Q: What does PBE+D3(BJ) give for NbMoS4 (P-6m2)?
A: The V/N is 18 A^3/atom.

Task: estimate the HSE06@PBE result for 3R-MoSSe (R3m) (-2% biaxial strain in the (0001) plane).
Answer: calculated bandgap energy 1.2 eV
Experimentally, MoSSe (Janus 1H monolayer, P3m1) has an optical gap of 1.75 eV (monolayer, 77 K, photoluminescence).

Task: estimate the DFT (PBEsol) result for cubic scandium mononitride (-2.25% biaxial strain in the (001) plane).
Answer: calculated bandgap energy 0.0 eV
Measurements on unstrained ScN (Fm-3m) find a band gap of 0.9 eV.

Q: What does DFT (PBE) give for lithium hydride (Fm-3m) (+3.6% shear strain between [110] and [001])?
A: The calculated direct gap Eg,dir is 2.962 eV.

Q: What does EAM (force field) give for FeCo2Pd (P4mm) (+2.4% biaxial strain in the (110) plane)?
A: The strain energy is 7.295 meV per atom and the mean in-plane stress (negative in compression) is 3.660 GPa.

Task: estimate the GW (G₀W₀@PBE) result for TiSnO4 (I-4m2).
Answer: calculated direct gap Eg,dir 4.285 eV

Task: estimate the CHGNet 0.3.0 (machine-learned potential) result for Fe2Co3Pt3 (P-4m2) (+1.6% biaxial strain in the (001) plane).
Answer: V/N 13 A^3/atom

Q: What does DFT (PBE) give for WMoO6 (Amm2) (-1.5% uniaxial strain along [010])?
A: The cell length a is 7.468 Å, the lattice parameter b is 5.476 Å, the c is 5.632 Å, the density is 5.418 g/cc, the average nearest-neighbor distance is 1.800 Å and the shortest Mo–X distance (X in the first shell) is 1.740 Å.

Q: What does DFT (r2SCAN) give for RbCrF5 (P1)?
A: The maximum site-projected spin moment is 1.970 μ_B.

Q: What does SCAN give for Hf3ZrO8 (Amm2)?
A: The effective mass of electrons is 0.90 m0.

Task: estimate the PET-OMat-S (machine-learned potential) result for Bi2FeAlO6 (R3) (remark: not the ground state).
Answer: wavenumber of the lowest-lying optical phonon at the Brillouin zone centre (negative if imaginary) 82.80 1/cm

Task: estimate the DFT (PBE) result for ScTaC2 (P6_3/mmc) (on the lattice of ScTaN2).
Answer: density of states within about 0.2 eV of the Fermi energy 0.158 states/eV per atom

Task: estimate the HSE03 result for PbZnO2 (P4mm) (on the lattice of SnZnO2).
Answer: calculated direct gap Eg,dir 3.134 eV

Q: What does MACE-MPA-0 (machine-learned potential) give for MnFePdNi5 (P4/mmm)?
A: The V/N is 12 A^3/atom.

Q: What does optB86b-vdW give for ReMoS2Se2 (Pm) (remark: doubtful: it includes the strain energy of another functional's geometry)?
A: The formation energy is -0.6 eV per atom.

Task: estimate the PET-OMat-S (machine-learned potential) result for GeSb2S4 (I-4m2) (remark: without LO-TO splitting).
Answer: highest optical phonon frequency at Γ 221 1/cm